First-principles data

We ran PET-MAD-S 1.6+D3(BJ) (machine-learned potential) on tetragonal LiOH (P4/nmm, no. 129) (-1.6% uniaxial strain along [110]) and found that its cell volume per atom is 8 Å3/atom. Measurements on unstrained LiOH (P4/nmm) find a volume of 9.08 Å³/atom (diffraction).
We ran GGA-PBEsol on monoclinic Ag3In3Sn2 (Pm, no. 6) and found that its cell volume per atom is 23 Å3/atom.
We ran PET-OMat-S+D3(BJ) (machine-learned potential) on Cd2HgTe3 (I-4m2) and found that its cell volume per atom is 35 Å3/atom.
We ran r2SCAN meta-GGA on Sr2AlBiO6 (Fm-3m) and found that its cell volume per atom is 13 Å3/atom.
When zinc blende CuO is calculated with GGA-PBEsol, the cell volume per atom is 11 Å3/atom. When CuO (C2/c) is measured, the volume is 10.11 Å³/atom (diffraction).
We ran PBE+D3(BJ) on hexagonal ordered In0.5Ga0.5Se (P-6m2, no. 187) and found that its cell volume per atom is 27 Å3/atom.
When tetragonal ordered Al0.5Ga0.5N (P4/mmm, no. 123) (+0.5% uniaxial strain along [110]) is calculated with PBE+D3(BJ), the cell volume per atom is 9 Å3/atom.
We ran GGA-PBE on L11 PtCu (R-3m, no. 166) and found that its cell volume per atom is 14 Å3/atom.
We ran DFT-LDA on orthorhombic AuSn4 (Ccce, no. 68) (-1.2% uniaxial strain along [001]) and found that its cell volume per atom is 24 Å3/atom. Experiment gives unstrained AuSn4 (Aea2) a volume of 24.84 Å³/atom (diffraction).
We ran GGA-PBE on orthorhombic ordered Ta0.5Nb0.5N (Imm2, no. 44) and found that its cell volume per atom is 11 Å3/atom.
When VPt3 (Pm-3m) is calculated with AM05, the cell volume per atom is 14 Å3/atom. Experiment gives it a volume of 14.49 Å³/atom (diffraction).
When cubic CrN is calculated with CHGNet 0.3.0 (machine-learned potential) (remark: not the ground state), the cell volume per atom is 9 Å3/atom. In experiments on it, the volume is 8.92 Å³/atom (diffraction).
We ran r2SCAN+D3(BJ) on Na2LiSbO4 (P-6m2) (-0.5% biaxial strain in the (0001) plane) and found that its cell volume per atom is 12 Å3/atom.
We ran PBE+D3(BJ) on γ-GaSe (R3m, no. 160) and found that its cell volume per atom is 24 Å3/atom. When GaSe (P63/mmc) is measured, the volume is 24.13 Å³/atom (diffraction).
When monoclinic HfWZr2Si4 (Pm, no. 6) (-3% uniaxial strain along [010]) is calculated with GGA-PBEsol, the cell volume per atom is 16 Å3/atom.
We ran r2SCAN meta-GGA on hexagonal CaInAs (P6_3/mmc, no. 194) and found that its cell volume per atom is 26 Å3/atom.
When trigonal Ge3Sn2C3 (P3m1, no. 156) is calculated with GGA-PBE, the cell volume per atom is 17 Å3/atom.
We ran PET-OMat-S+D3(BJ) (machine-learned potential) on wurtzite ZnTe (-2% uniaxial strain along [0001]) and found that its cell volume per atom is 28 Å3/atom. Measurements on unstrained ZnTe (P63mc) find a volume of 27.59 Å³/atom (diffraction).
When rhombohedral ordered GaAs0.75Sb0.25 (R3m, no. 160) (-2.4% biaxial strain in the (0001) plane) is calculated with PET-OMAD-S (machine-learned potential), the cell volume per atom is 23 Å3/atom.
When Hf5CuSn3 (P63/mcm) is calculated with GGA-PBEsol, the cell volume per atom is 20 Å3/atom.
We ran PET-OMAD-S (machine-learned potential) on cubic Mg2AuAg (Fm-3m, no. 225) (+3% biaxial strain in the (111) plane) and found that its cell volume per atom is 18 Å3/atom.
We ran GGA-PBEsol on monoclinic BiSbSTe2 (Pm, no. 6) (+2.25% biaxial strain in the (001) plane) and found that its cell volume per atom is 31 Å3/atom.
When trigonal Ir3Co7 (P3m1, no. 156) (at 10 GPa) is calculated with r2SCAN meta-GGA, the cell volume per atom is 12 Å3/atom.
When L11 PtPd is calculated with GGA-PBEsol, the cell volume per atom is 15 Å3/atom.